DFT results

Within r2SCAN meta-GGA, Ca8Sn in I4/mmm is found to have a ΔEf of -0.2 eV per atom.
Hf10Ga3PbSnC6 in P3m1 was studied in DFT (PBEsol), where its ΔEf equals -0.8 eV per atom.
Within HSE06 hybrid DFT, Sr7Bi2Sn23O32 in P1 is found to have a ΔEf of -1.6 eV per atom.
Within r2SCAN meta-GGA, Ti8C3N4 in P4_332 is found to have a ΔEf of -1.6 eV per atom.
When WO3 (P21/c) is measured, the formation enthalpy is -2.184 eV/atom. Within r2SCAN+U, tungsten trioxide (WO3) in Fd-3m is found to have a ΔEf of -2.2 eV per atom.
Within r2SCAN+D4, Ra6SbAs2 in C2/m is found to have a ΔEf of -0.9 eV per atom.
Within BEEF-vdW, Nb3Ru in Fm-3m is found to have a ΔEf of -0.2 eV per atom.
As measured, PdTe2 (P-3m1) has a formation enthalpy of -75.75 kJ/mol, or -0.2617 eV/atom (298.15 K, solution calorimetry). PdTe2 in P-3m1 was studied in r2SCAN meta-GGA, where its ΔEf equals -0.3 eV per atom.